Computed values

Compound	Symmetry	System	Functional	Remark	Result	measured
NaMgF3	Pnma	+4.5% uniaxial strain along [100]	SevenNet-l3i5 (machine-learned potential)	-	energy relative to the unstrained cell 7.440 meV/atom; uniaxial stress, positive in tension 4.535 GPa	-
HfZrMoN₃ (hafnium zirconium molybdenum nitride)	P3m1	+2.4% biaxial strain in the (0001) plane	MACE-MPA-0 (machine-learned potential)	-	volume 11.7 Å³/atom	-
Sr-Ga compound SrGa₃	Pm3̄m	-	MACE-MPA-0 (machine-learned potential)	-	formation energy -0.22 eV/atom	-
EuZnAlP2	P21/m	+0.75% uniaxial strain along [010]	PBE	doubtful	density of states within about 0.2 eV of the Fermi level 0.308 states/eV per atom; spin polarisation near the Fermi level 18.59 %; energy relative to the unstrained cell 0.186 meV/atom	-
InAlMgO₄ (indium aluminum magnesium oxide)	R3m	+1.5% shear strain between [11-20] and [0001]	r2SCAN+D3(BJ)-ATM	-	mean electron effective mass 0.32 m_e	-
Ru-Cu-Al compound RuCuAl	F4̄3m	+1.5% biaxial strain in the (111) plane	vdW-DF2	-	volume 16.7 Å³/atom	-
Sn₂CGe	Cm	-	r²SCAN	-	formation energy 0.57 eV/atom	-
MgSn₅O₆ (magnesium tin oxide)	P4mm	-	PBE+D3(BJ)	-	mean electron effective mass 0.35 m_e	-
ordered Cd₀.₅Zn₀.₅Se	P3m1	-	PBE	-	density 5.230 g/cm³; mean distance to the nearest neighbour 2.538 Å; lattice constant a 4.207 Å; lattice constant c 6.954 Å; mean distance from the Se site to its 4 nearest neighbours 2.590 Å	-
Ce₂HfO₆ (cerium hafnium oxide)	P3̄m1	-	r²SCAN	-	calculated smallest direct gap 1.973 eV	-
h-MgO	-	-1.6% biaxial strain in the (11-20) plane	PBE	-	volume 11.2 Å³/atom	unstrained MgO (Fm-3m): volume = 9.33 Å³/atom (diffraction)
ordered TiSe₁.₅Te₀.₅	P3̄m1	on the lattice of Hf2Se3Te	rSCAN	doubtful	density of states within about 0.4 eV of the Fermi level 0.330 states/eV per atom	-
beta-GaS	P63/mmc	started as P63/mmc	r2SCAN+D3(BJ)	doubtful: it includes the strain energy of another functional's geometry	energy relative to the P63mc structure -0.15 meV/atom	-
CdHgZnTe₃ (cadmium mercury zinc telluride)	Cm	-	GLLB-SC	-	mean electron effective mass 0.05 m_e	-
ZrTiGe2	R-3m	-1.6% uniaxial strain along [0001]	LDA	-	density of states within about 0.2 eV of the Fermi level 0.269 states/eV per atom	-
Zr₃CN₂	C2/m	-	PET-OMAD-S (machine-learned potential)	without LO-TO splitting	highest zone-center phonon frequency 589 cm-1	-
SnSe (tin selenide)	-	two-dimensional crystal, +1.2% biaxial strain in its plane	PBEsol	-	ionization energy 4.59 eV	-
Ga₂Al₂As₃Bi	Pm	+1% uniaxial strain along [100]	HSEsol	doubtful: the step to a band edge, which was taken from another method's bands, may not hold here	calculated band gap 0.00 eV	-
BiNbO4	Cmmm	-	PET-MAD-S 1.6 (machine-learned potential)	without LO-TO splitting	highest zone-center phonon frequency 738 cm-1	BiNbO4 (Pnna): highest zone-centre phonon = 894 cm⁻¹ (powder, Raman scattering at room temperature)
Li₂TaSbO₆	R3	-	vdW-DF-C09	-	formation energy -2.33 eV/atom	-
HfSi3C2Ge2	P3m1	-	PBE	-	density of states within about 0.2 eV of the Fermi level 0.336 states/eV per atom	-
Na4TiP2O9	Cmme	+2% uniaxial strain along [001], other dimensions held	PW91	-	calculated band gap 2.86 eV	-
AgBiCr₂O₈ (silver bismuth chromium oxide)	I4̄	-	HSE06	-	calculated band gap 2.32 eV	-
Pt-Pd compound PtPd₂	Cmcm	-	SevenNet-l3i5 (machine-learned potential)	-	formation energy -0.04 eV/atom	-
cubic perovskite RbZnF3	Pm-3m	+1.5% biaxial strain in the (111) plane, other dimensions held	HSE06@PBE	-	calculated band gap 5.93 eV	-
In₆SbAs₅	P3m1	-3% uniaxial strain along [0001], other dimensions held	PBE	-	energy relative to the unstrained cell 8.217 meV/atom; uniaxial stress, positive in tension -2.855 GPa	-
ordered YSc₀.₅In₀.₅N₂	I4/mmm	+2% biaxial strain in the (110) plane	PBE	-	lowest optical phonon at the zone centre (negative if imaginary) 44.90 cm⁻¹	-
Ca2MgPbGe2	P-4m2	-	r²SCAN	doubtful	density of states within about 0.2 eV of the Fermi level 0.167 states/eV per atom	-
perovskite KNiF₃	Pm3̄m	-	PBEsol	-	net magnetic moment 0.00 μB/atom	-
Re-Fe-Cu compound Re₂FeCu	Pmm2	-1.2% uniaxial strain along [001]	PBE	-	longest distance from Cu to its first shell of neighbours 2.695 Å; mean transverse strain 0.382 %	-
Nb3S4Se2	-	sheet	PBEsol	doubtful	work function 5.81 eV	-
ordered Cs₀.₅K₀.₅VF₄	P4/nmm	-	PBE+U	-	lattice constant a 7.867 Å; lattice constant c 6.362 Å	-